First-principles data

Task: estimate the LDA result for TaNb2AsO10 in Pm (remark: doubtful: the gap is so narrow that the bands may be crossed or inverted).
Answer: theoretical smallest direct gap 0.596 eV

Q: What does r2SCAN give for Fe2PO5 in Imma?
A: The magnetic moment is 0.0 μB/atom.

Task: estimate the PET-OMat-S+D3(BJ) (machine-learned potential) result for ZrSn4S8Se2 in P3m1 (+1.5% biaxial strain in (0001), no Poisson relaxation).
Answer: energy relative to the unstrained cell 5.038 meV/atom and mean in-plane stress, positive in tension 2.224 GPa

Task: estimate the PBEsol result for K2TaNbO6 in Pm (-1.5% isotropic strain within the (001) plane) (remark: doubtful).
Answer: hole mass (harmonic mean over directions) 1.458 m_e

Q: What does PBEsol give for Nb3Ru2Al3 in Pmm2 (remark: doubtful: it includes the strain energy of another functional's geometry)?
A: The formation energy is -0.3 eV/atom.

Q: What does rigid-ion Morse (force field) give for GeTi2O6 in C2 (remark: doubtful)?
A: The shear modulus (Hill average) is 18.61 GPa, the Young's modulus (Hill average) is 52.49 GPa, the Poisson's ratio (Hill average) is 0.410, the longitudinal speed of sound in a polycrystal is 6.797 km/s, the transverse speed of sound in a polycrystal is 2.655 km/s and the elastic Debye temperature is 339.0 K.

Q: What does PBEsol give for InAl2Sb2As in Imm2?
A: The lattice constant a is 4.349 Å, the lattice constant b is 12.95 Å, the lattice constant c is 6.124 Å, the density is 4.693 g/cm³ and the mean distance to the nearest neighbour is 2.560 Å.

Q: What does CHGNet 0.3.0 (machine-learned potential) give for chalcopyrite zinc silicon phosphide?
A: The volume is 19 Å³/atom.

Q: What does PET-OMat-S (machine-learned potential) give for a sheet of CuGaSSe (remark: without LO-TO splitting)?
A: The highest zone-center phonon is 277 cm-1.

Q: What does PBE+D3(BJ) give for BiSbTe3 in Cm?
A: The energy relative to the P2/m order is 0.853 meV/atom.

Q: What does PBEsol give for thorium brannerite (ThTi2O6) (+3% [001] uniaxial strain, lateral dimensions fixed) (remark: doubtful)?
A: The electron effective mass is 1.73 m_e.

Task: estimate the PBEsol+D3 result for K3RbSeTe4 in Imm2 (remark: doubtful).
Answer: electron effective mass 0.99 m_e

Task: estimate the GFN1-xTB (tight binding) result for TiW2MoS8 in P3m1 (-3% uniaxial strain along [11-20]).
Answer: volume 17 Å³/atom

Task: estimate the PET-OMAD-S (machine-learned potential) result for Nb3B4 in Immm (-1% isotropic strain within the (001) plane).
Answer: energy relative to the unstrained cell 3.468 meV/atom and mean in-plane stress, positive in tension -5.454 GPa

Q: What does PBEsol give for TaSiC2 in P3m1 (+3% isotropic strain within the (0001) plane)?
A: The density of states within about 0.4 eV of the Fermi level is 0.278 states/eV per atom, the energy relative to the unstrained cell is 23.33 meV/atom and the mean in-plane stress, positive in tension is 10.28 GPa.

Q: What does PBEsol give for CsCl-type NiTi?
A: The volume is 13 Å³/atom.
Measurements on NiTi (P21/m) find a volume of 13.68 Å³/atom (diffraction).